Crystal, Symmetry, System, expt., Theory, Remark, Result
2H-silicon carbide, P63mc, -0.75% [11-20] uniaxial strain, "unstrained SiC (α, hexagonal, P63mc): hole mass = 1 m_e", WC, -, hole effective mass (harmonic mean over directions) 0.706 m₀
LaCu2In, Fm-3m, -3% uniaxial strain along [111], -, PET-OMat-S (machine-learned potential), -, lowest optical phonon frequency at Γ (imaginary shown as negative) 72.97 cm⁻¹
Pb2ZrTiO6 (PZT 50/50), Amm2, "uniaxially strained by +2% along [100], zero transverse strain", -, LDA, -, average distance from each atom to its closest neighbor 2.029 Å; minimum first-shell distance around Zr 1.972 Å; longest Zr bond length in the first coordination shell 2.271 Å
Ge3O8Si, C2/m, "uniaxially strained by -2.4% along [001], zero transverse strain", -, GLLB-SC, -, hole effective mass (harmonic mean over directions) 1.643 m₀
Al5As3PSb, R3m, -, -, SevenNet-l3i5 (machine-learned potential), -, lowest optical phonon frequency at Γ (imaginary shown as negative) 44.69 cm⁻¹
Fe2GaN3, Imm2, -, -, PBE, -, density of states N(E) averaged over approximately E_F ± 0.2 eV 0.570 states/eV per atom
CSiSn2, P3m1, -1.2% [0001] uniaxial strain, -, PBE, -, density of states N(E) averaged over approximately E_F ± 0.2 eV 0.143 states/eV per atom; strain energy per atom 1.618 meV/atom; uniaxial stress (tension positive) -1.902 GPa
Al6WO12, R-3, -, -, MS2, doubtful, hole effective mass (harmonic mean over directions) 0.996 m₀
As2Se3 (arsenic triselenide), C2/m, (100) plane strained biaxially by -2%, unstrained As2Se3 (C2/m): volume = 23.13 Å³/atom (diffraction), PBE+D3(BJ), -, atomic volume 22 Å^3/atom
Ag3AuI4, P3m1, (0001) plane strained biaxially by -0.5%, -, PBE+D3(BJ), -, strain energy per atom 0.285 meV/atom; average in-plane stress (tensile positive) -0.285 GPa
GeSi9, R3m, -, -, GFN1-xTB (tight binding), without LO-TO splitting, highest phonon wavenumber at q = 0 (without LO–TO splitting) 444 cm⁻¹
Ag4Cd2MgSn, R-3m, -, -, PBE, -, atomic volume 20 Å^3/atom
CoFe2Ni, P-6m2, (11-20) plane strained biaxially by -1%, -, MEAM (force field), -, strain energy per atom 2.150 meV/atom; average in-plane stress (tensile positive) -3.005 GPa
PtS4Sn, P3m1, (0001) plane strained biaxially by +1.6%, -, r2SCAN+D3(BJ), -, ε(0) 13
CN3Zr6, R3, +1.5% [0001] uniaxial strain, -, r²SCAN, -, average Poisson strain -0.350 %
Sr2AlTaO6 (strontium aluminum tantalate), P4/mmm, -, -, PBEsol, -, atomic volume 12 Å^3/atom
rhombohedral bismuth, -, -, -, PBE, doubtful, density of states N(E) averaged over approximately E_F ± 0.4 eV 0.188 states/eV per atom; c-axis Drude plasma frequency 1.843 eV; ρ × λ (directional average) 85.96 10⁻¹⁶ Ω m²; basal-plane resistivity scaling figure of merit (ρ_0λ) 76.97 10⁻¹⁶ Ω m²; product of resistivity and electron mean free path along the c direction 112.2 10⁻¹⁶ Ω m²
monoclinic InGaO3, C2/m, -1.6% biaxial strain in the (001) plane, unstrained InGaO3 (P63/mmc): volume = 11.42 Å³/atom (diffraction), PET-OMAD-S (machine-learned potential), -, atomic volume 12 Å^3/atom
YZnIn, Imma, -, -, revPBE, -, density of states N(E) averaged over approximately E_F ± 0.2 eV 0.824 states/eV per atom
Co6MnNi, P4/mmm, -, -, LDA, doubtful, density of states N(E) averaged over approximately E_F ± 0.2 eV 1.538 states/eV per atom; spin polarization around the Fermi energy -12.68 %; max. atomic spin moment m_s 1.624 μ_B
LiAu (lithium auride), P2/m, -, -, PBEsol, -, atomic volume 15 Å^3/atom
CrMoO6, Amm2, (001) plane strained biaxially by +1.5%, -, r²SCAN, -, hole effective mass (harmonic mean over directions) 1.549 m₀; average in-plane stress (tensile positive) 2.623 GPa
CdO2Sn, P4mm, -, -, r2SCAN+D3(BJ), -, atomic volume 17 Å^3/atom
SeTe4Zn5, C2/m, -, -, LDA, doubtful: it includes the strain energy of another functional's geometry, ΔE_f -0.2 eV/atom